Computed values

## GdTaO4 (P2/c)
HSE06 hybrid DFT results
calculated widest gap near the Fermi level: 5.680 eV
calculated gap between filled and empty levels: 5.680 eV
largest spin moment on one atom: 6.936 μB

## Li2LaYTe4 (P2/m, No. 10), neutral Y-on-Li antisite (Y_Li) (site 1 of 2), 32-atom simulation cell
r2SCAN meta-GGA results
calculated widest gap near the Fermi level: 1.107 eV
calculated gap between filled and empty levels: 0.000 eV

## alpha-B (R-3m, No. 166), substitutional Mn impurity (Mn_B) (6-fold site), site fraction 1/48
evGW@r²SCAN results
calculated widest gap near the Fermi level: 0.551 eV
calculated gap between filled and empty levels: 0.551 eV
experiment: undoped B (phase not stated): band gap = 1.53 eV (298 K)

## BaGaTaO5 (C2/c, No. 15)
HSE06 hybrid DFT results
calculated widest gap near the Fermi level: 5.052 eV
calculated gap between filled and empty levels: 5.052 eV

## PtS (P42/m, No. 84), Ca replacing Pt (Ca_Pt) (site 3 of 3), 12.5% Ca doping
r²SCANh results
calculated widest gap near the Fermi level: 1.503 eV
calculated gap between filled and empty levels: 1.503 eV
experiment: undoped PtS (P42/mmc): band gap = 1.4 eV (powder, diffuse reflectance)

## B3Si (Imma, No. 74), Bi replacing Si (Bi_Si) (site 1 of 2), site fraction 1/16
r2SCAN meta-GGA results
calculated widest gap near the Fermi level: 1.337 eV
calculated gap between filled and empty levels: 0.000 eV
experiment: undoped B3Si (Imma): band gap = 2.0 eV (diffuse reflectance)

## BaLaAuTe3 (Cmcm, No. 63), Mn replacing Au (Mn_Au), site fraction 1/6
HSE06 hybrid DFT results
remark: doubtful: the moment doesn't fit the electron count, so bands are partly filled on this k-mesh
calculated widest gap near the Fermi level: 1.293 eV
calculated gap between filled and empty levels: 0.000 eV
net spin moment of the cell: 5 μB
largest spin moment on one atom: 4.517 μB

## 2H-ZnSe, Ta replacing Zn (Ta_Zn), site fraction 1/24
HSE06 hybrid DFT results
remark: doubtful
calculated widest gap near the Fermi level: 1.338 eV
experiment: undoped ZnSe (wurtzite, P63mc): band gap = 2.8 eV (0 K, direct)

## HfZrPtS6 (P3m1, No. 156), neutral S vacancy (V_S) (site 3 of 6), 36-atom simulation cell
DD-RSH-CAM results
remark: doubtful: the moment doesn't fit the electron count, so bands are partly filled on this k-mesh
calculated widest gap near the Fermi level: 0.357 eV
calculated gap between filled and empty levels: 0.000 eV
net spin moment of the cell: 1.5 μB
largest spin moment on one atom: 0.165 μB

## CaV2O6 (C2/c), W substituting for V, 1 in 8
MS0 results
calculated widest gap near the Fermi level: 2.524 eV
calculated gap between filled and empty levels: 0.978 eV

## 2H-WS2 (P63/mmc, No. 194)
DSH results
calculated widest gap near the Fermi level: 1.629 eV
calculated gap between filled and empty levels: 1.629 eV
experiment: band gap = 1.3 eV (approximate)

## ordered Ga0.25Al0.75P (Amm2, No. 38), neutral P vacancy (V_P) (next to 4 Al), 32-atom simulation cell
r²SCANh results
calculated widest gap near the Fermi level: 1.153 eV
calculated gap between filled and empty levels: 0.552 eV
net spin moment of the cell: 1 μB
largest spin moment on one atom: 0.090 μB